DFT results

Within HSE06, Ba2MgS2Br2 (space group I4/mmm) is found to have a calculated smallest valence-to-conduction band gap at the same k-point of 3.850 eV.
Within r2SCAN, CsCoS2 (space group Immm) (-2.25% biaxial strain in the (100) plane) is found to have a net magnetization of 0.92 μB/atom.
Within PBEsol, Mg3Hg2SeTe4 (space group R3m) is found to have an effective mass of electrons of 0.05 m_0.
Within rVV10, C28H12F4N4O2S2 (space group P-1) (under 3 GPa pressure) (remark: doubtful: the cell isn't fully relaxed) is found to have a hole effective mass (harmonic mean over directions) of 0.867 m_0.
CuNi2AuIn2 (space group Cmmm) was studied in r2SCAN, where its mean atomic volume equals 17.2 A^3/atom.
ZrAuCuIn (space group F-43m) was studied in PBEsol, where its enthalpy of formation equals -0.37 eV per atom.
CsLiZnS2 (space group I-4m2) was studied in RPA@r²SCAN (remark: doubtful: it includes the strain energy of another functional's geometry), where its enthalpy of formation equals -1.44 eV per atom.
Pb3Sn2CdTe6 (space group C2/m) (under 1.5 GPa pressure) was studied in PBEsol, where its mean atomic volume equals 30.6 A^3/atom.
Within PET-OMat-S+D3(BJ) (machine-learned potential), half-Heusler YNiBi (space group F-43m) (+2% biaxial strain in the (001) plane) is found to have a mean atomic volume of 22.6 A^3/atom.
Within PBEsol, La6GdSe8 (space group Fm-3m) is found to have a net magnetization of 0.45 μB/atom.
Rb2TiBr4I2 (space group C2/m) was studied in BEEF-vdW, where its calculated smallest valence-to-conduction band gap at the same k-point equals 1.227 eV.
Zn3CuS4 (space group P-43m) (+1% strain applied along the [111] axis) was studied in PBEsol+DMFT, where its calculated energy gap equals 0.00 eV.
Pr2Hf2O5S2 (space group I4/mmm) was studied in MACE-MPA-0 (machine-learned potential), where its elastic modulus C44 equals 38.50 GPa, its ν_VRH equals 0.325, its polycrystalline longitudinal elastic wave velocity v_l equals 5.454 km s⁻¹, its polycrystalline shear wave velocity equals 2.777 km s⁻¹ and its Debye temperature derived from elastic moduli equals 355.3 K.
In experiments on unstrained SnSe (Pnma), the hole mass is 0.35 m_e (photoemission). β-SnSe (uniaxial [001] strain of +2%, laterally clamped) was studied in r²SCAN+rVV10, where its hole effective mass (harmonic mean over directions) equals 0.109 m_0, its elastic strain energy equals 2.530 meV per atom and its uniaxial normal stress (compression negative) equals 1.554 GPa.
Measurements on Mo3Ge (Pm-3n) find a formation enthalpy of -21 kJ/mol. Within r2SCAN, Mo3Ge (space group P63/mmc) is found to have an enthalpy of formation of 0.03 eV per atom.
Within SevenNet-l3i5 (machine-learned potential), PdRu (space group P-3m1) is found to have a VRH shear modulus G of 59.40 GPa, a Hill Young's modulus E_H of 163.4 GPa, an elastic modulus C11 of 311.3 GPa, an elastic modulus C12 of 183.6 GPa, an elastic modulus C13 of 163.2 GPa and an elastic modulus C33 of 326.4 GPa.